Computed values

Crystal  Symmetry  Case  measured  Functional  Remark  Volume per atom [Å3/atom]
antiperovskite Sc3InN  Pm-3m, No. 221  -  volume = 17.60 Å³/atom (diffraction)  AM05  -  17.4
orthorhombic Ca3CdO4  Cmmm, No. 65  -  -  SG4  -  13.5
tetragonal MgAg2SiSe4  I-42m, No. 121  -1.5% uniaxial strain along [001]  -  r2SCAN+SOC  -  25.1
HfNbSiN  R3m  -  -  LDA  -  13.9
Na2TeBr4I2  C2/m  -  -  GGA-PBEsol  -  33.1
double perovskite Sr2AlTaO6  -  at 10 GPa  -  HSE  -  11.2
cubic ordered CdTe0.25Se0.75  P-43m, No. 215  -  -  LDA  -  28.2
tetragonal ordered Zn0.25Cd0.75S  I-42m, No. 121  -  -  r²SCAN  -  23.8
triclinic W2Al2S3O5  P1, No. 1  -  -  GGA-PBEsol  -  13.1
tetragonal IrNiPb4  P4/mmm, No. 123  -  -  r²SCAN  -  23.8
orthorhombic Cs4Na2Li2TeSe3  Fmm2, No. 42  -  -  WC  -  32.4
antiperovskite Mn4N  Pm-3m  at 6 GPa  Mn4N (Pm-3m) at ambient pressure: volume = 11.57 Å³/atom (diffraction)  AM05  -  9.8
tetragonal BaSr2La  P4/mmm, No. 123  -  -  PET-OMAD-S (machine-learned potential)  doubtful: it relaxed to a cell whose proportions differ from the given one's by over 8%  47.1
LiRu2B2  P4/mbm  -  -  GGA-PBEsol  -  9.5
FrK2F3  P-3m1  +2.4% uniaxial strain along [0001]  -  PET-MAD-S 1.6 (machine-learned potential)  -  22.6
tetragonal W3Fe5  P4/mmm, No. 123  -  -  GGA-PBEsol  -  12.6